BaLa<sub>2</sub>PtO<sub>5</sub> in P4/mbm by HSE06 hybrid DFT → calculated least direct gap 3.99 eV
Cu2ZnSiSe2S2 in Pc by HSE06 hybrid DFT → calculated least direct gap 2.59 eV
LaAlH<sub>6</sub> in R-3m by HSE06 hybrid DFT → calculated least direct gap 4.04 eV, density 3.72 g/cm³, energy above competing phases -44 meV/atom
Ag<sub>3</sub>InI<sub>6</sub> in C2 by HSE06 hybrid DFT → calculated least direct gap 2.24 eV, calculated band gap with spin-orbit coupling 2.00 eV
Bi4Cu4Se9 in Pnma by HSE06 hybrid DFT → calculated least direct gap 1.02 eV, calculated band gap with spin-orbit coupling 0.51 eV
InSiSe<sub>3</sub> in P-31m by HSE06 hybrid DFT → calculated least direct gap 2.11 eV, calculated band gap with spin-orbit coupling 1.62 eV
ZnGeTeO<sub>6</sub> in P312 by HSE06 hybrid DFT → calculated least direct gap 4.24 eV, calculated band gap with spin-orbit coupling 4.06 eV, density 6.16 g/cm³, energy above competing phases -1 meV/atom
wurtzite ZnTe in P6<sub>3</sub>mc by HSE06 hybrid DFT → calculated least direct gap 2.35 eV [measured: ZnTe (P63mc): band gap = 2.3 eV (nanostructure, micro-photoluminescence of single nanowires at room temperature)]